First-principles data

SevenNet-l3i5 (machine-learned potential) predicts that WNbCuAl5 (P4/mmm) has a C11 of 164.7 GPa, a C12 of 165.1 GPa, a C13 of 82.12 GPa, a C33 of 210.7 GPa and a C44 of 51.88 GPa.
PBE+D3(BJ) predicts that zinc-blende CdSe (F-43m) has a bulk modulus B<sub>0</sub> of 49 GPa. In experiments on CdSe (P63mc), the bulk modulus is 53.2 GPa (ultrasonics).
DFT (PBE) gives Ti2AgCu (P4mm) (-0.75% biaxial strain in the (001) plane) an a of 3.171 Å, a c-axis lattice parameter of 6.268 Å, a mass per unit volume of 7.038 g/cc, an average nearest-neighbor distance of 2.698 Å, a minimum first-shell distance around Ti of 2.639 Å and a longest center-to-vertex distance in the Ti coordination polyhedron of 3.344 Å.
DFT (PBEsol) predicts that Si9C (Cm) (on the lattice of Ge9C) (remark: doubtful) has a near-Fermi-level density of states (DOS, window half-width ≈ 0.2 eV) of 0.032 states/eV per atom.
r2SCAN meta-GGA predicts that In<sub>3</sub>Ru (P4<sub>2</sub>/mnm, No. 136) (uniaxial strain ∥ [001]: +1.5%) has a hole effective mass (harmonic mean over directions) of 0.308 m_e, an E<sub>strain</sub> of 1.240 meV/atom and a σ (uniaxial, tension positive) of 1.220 GPa.
DFT (PBE) gives MnCoZn12 (Cmmm) an a of 6.659 Å, a b lattice parameter of 7.984 Å and a c-axis lattice parameter of 7.942 Å.
DFT (PBE) gives α-quartz silicon(IV) oxide (P3<sub>2</sub>21, No. 154) an energy relative to the Pna21 phase of 9.23 meV/atom.
DFT-LDA gives body-centered cubic elemental sodium a V/N of 33 Å^3/atom. When it is measured, the volume is 37.71 Å³/atom (5 K, diffraction).
DFT (PBE) gives ordered Mg<sub>0.75</sub>Zn<sub>0.25</sub>O (Pm-3m, No. 221) (-0.8% isotropic strain within the (001) plane) a lowest zone-centre optic mode frequency (negative when imaginary) of 173.2 cm^-1 and a relative permittivity ε<sub>r</sub> (electronic contribution, averaged over directions) of 3.704.
DFT (PBE) gives ordered W<sub>0.25</sub>Mo<sub>0.75</sub>Te<sub>2</sub> (Pmm2, No. 25) (remark: doubtful) a hole effective mass (harmonic mean over directions) of 1.257 m_e.
GW (G0W0 from LDA) predicts that aluminium nitride (P6<sub>3</sub>/mmc, No. 194) has a calculated minimum vertical band gap of 7.003 eV. Measurements on AlN (F-43m) find a smallest direct gap of 5.93 eV (film, spectroscopic ellipsometry).
MACE-MPA-0 (machine-learned potential) predicts that beta-trisilicon tetranitride (P6<sub>3</sub>/m, No. 176) has a lowest zone-centre optic mode frequency (negative when imaginary) of 177.1 cm^-1.
SevenNet-0 (machine-learned potential) gives Ga4AlP5 (Cm) a bulk modulus B<sub>0</sub> of 73 GPa.
PET-OMat-S (machine-learned potential) gives Nb<sub>2</sub>Zr<sub>4</sub>C<sub>3</sub>N<sub>3</sub> (P-3m1, No. 164) a V/N of 12 Å^3/atom.
PET-OMAD-S (machine-learned potential) predicts that magnesium nitride chloride (R-3m, No. 166) (shear strain of +3% between the [11-20] and [1-100] directions) has an E<sub>strain</sub> of 3.251 meV/atom and a tangential stress of 2.526 GPa.
DFT (PBEsol) predicts that TaScC<sub>2</sub> (Fd-3m, No. 227) has a ΔE<sub>f</sub> of -0.8 eV/atom.